When MoP3TaW (R3) is calculated with PBEsol, the density of states within about 0.2 eV of the Fermi level is 0.482 states/eV per atom, the Drude plasma energy (mean over directions) is 4.958 eV, the Drude plasma energy (in the basal plane) is 4.335 eV, the Drude plasma energy (along c) is 6.013 eV, the resistivity times mean free path, ρλ (mean over directions) is 10.98 10⁻¹⁶ Ω m² and the resistivity times mean free path, ρλ (in the basal plane) is 13.10 10⁻¹⁶ Ω m².
When ScTaB2 (Pmn21) (+0.75% uniaxial strain along [010]) is calculated with LDA, the density of states within about 0.2 eV of the Fermi level is 0.524 states/eV per atom.
When B2Mn (P6/mmm) ((11-20) plane strained biaxially by -3.6%) is calculated with r²SCAN (remark: not the ground state), the density of states within about 0.2 eV of the Fermi level is 0.437 states/eV per atom, the mean Fermi velocity is 3.931 10⁵ m/s, the spin polarisation near the Fermi level is 9.36 % and the largest spin moment on one atom is 2.229 μB. Experimentally, unstrained B2Mn (P6/mmm) has an ordered moment of 2.6 μB (powder, for Mn, neutron diffraction).
When CaCu5-type LaNi5 (P6/mmm) (P = 8 GPa) is calculated with LDA, the density of states within about 0.2 eV of the Fermi level is 1.134 states/eV per atom and the largest spin moment on one atom is 0.000 μB.
When B6Mo2Ta (P6/mmm) is calculated with PBEsol, the density of states within about 0.2 eV of the Fermi level is 0.486 states/eV per atom.
When AgCuNb2 (P4mm) is calculated with LDA, the density of states within about 0.2 eV of the Fermi level is 0.885 states/eV per atom and the mean Fermi velocity is 3.467 10⁵ m/s.
When Ni3PtRu4 (P4/mmm) is calculated with PBE, the density of states within about 0.2 eV of the Fermi level is 1.432 states/eV per atom.
We ran PBE on ScZn5 (P6/mmm) and found that its density of states within about 0.2 eV of the Fermi level is 0.386 states/eV per atom.
When BiTe4V (C2/m) is calculated with PBE, the density of states within about 0.2 eV of the Fermi level is 0.831 states/eV per atom, the spin polarisation near the Fermi level is 42.07 % and the largest spin moment on one atom is 1.423 μB.
When SrLi3AuSb2 (R3m) is calculated with LDA, the density of states within about 0.2 eV of the Fermi level is 0.073 states/eV per atom.
When Ga2Ge2LiMg (P3m1) is calculated with WC, the density of states within about 0.2 eV of the Fermi level is 0.291 states/eV per atom.
We ran rSCAN on β-MoGe2 (I4/mmm) and found that its density of states within about 0.2 eV of the Fermi level is 0.167 states/eV per atom and its mean Fermi velocity is 4.175 10⁵ m/s.
When CuCoAl2 (P4/mmm) is calculated with PBEsol, the density of states within about 0.2 eV of the Fermi level is 0.515 states/eV per atom and the mean Fermi velocity is 4.676 10⁵ m/s.
When Ge6PbSn (P3m1) is calculated with PBEsol, the density of states within about 0.2 eV of the Fermi level is 0.288 states/eV per atom.
We ran PBEsol on Cu2P2Si (Pmmm) (P = 20 GPa) and found that its density of states within about 0.2 eV of the Fermi level is 0.301 states/eV per atom.
We ran PBE+SOC on CaHfH6 (R-3m) and found that its density of states within about 0.2 eV of the Fermi level is 0.054 states/eV per atom.